Computed values

* tetragonal Hg2ClI [No. 107], +2% [110] uniaxial strain: rev-vdW-DF2 elastic strain energy 0.944 meV/atom, uniaxial stress (tension positive) 0.531 GPa
* Ba2HfZrTe6 [P-3m1], at 3 GPa: DFT-PBEsol DOS near EF (about ±0.2 eV) 0.390 states/eV per atom
* orthorhombic Mg2Hg3SeTe4 [No. 44]: DFT-r2SCAN volume per atom 33.6 Å³ per atom
* trigonal Ga6AsN5 [No. 157]: SevenNet-0 (machine-learned potential) B0 107 GPa
* tetragonal Sc5In2N7 [No. 139], -0.75% [001] uniaxial strain: PET-OMat-S (machine-learned potential) volume per atom 11.9 Å³ per atom
* monoclinic MgZn2O3 [No. 8], Cm-type order, 39% pairs of dissimilar atoms: DFT-PBE calculated electronic band gap 1.33 eV; vs experiment: MgZn2O3 (alloy, P63mc): band gap = 3.99 eV (film, optical transmission)
* E-phase TiNiSi: DFT-PBE unit cell dimension a 6.159 Å, b-axis lattice constant 3.663 Å, unit-cell edge length c 7.030 Å, theoretical density 5.638 g/cc, average distance from each atom to its closest neighbor 2.401 Å, minimum first-shell coordination distance d_min of Ni 2.308 Å; vs experiment: a = 6.139 Å (powder, Guinier X-ray diffraction, on the paper's own axes)
* Sc2GaAlO6 [R3]: MACE-MPA-0+D3(BJ) (machine-learned potential) wavenumber of the lowest-lying optical phonon at the Brillouin zone centre (negative if imaginary) 191.9 1/cm
* rhombohedral CoAl [No. 166]: DFT-PBE volume per atom 12.4 Å³ per atom
* tetragonal ScGe2NbO8 [No. 82]: MACE-MPA-0 (machine-learned potential) Hill-averaged shear modulus GH 71.88 GPa, Young's modulus (Voigt–Reuss–Hill average) 192.0 GPa, elastic stiffness c11 378.5 GPa, elastic stiffness c12 153.1 GPa, elastic stiffness c13 123.2 GPa, elastic stiffness c33 245.4 GPa
* SnGeSeTe, two-dimensional crystal, uniaxially strained by +2% along a shortest lattice vector: DFT (LDA) (remark: doubtful) electron affinity (EA) 4.36 eV
* tetragonal FeCoGa2 [No. 123]: DFT (LDA) magnetic moment 0.09 μB per atom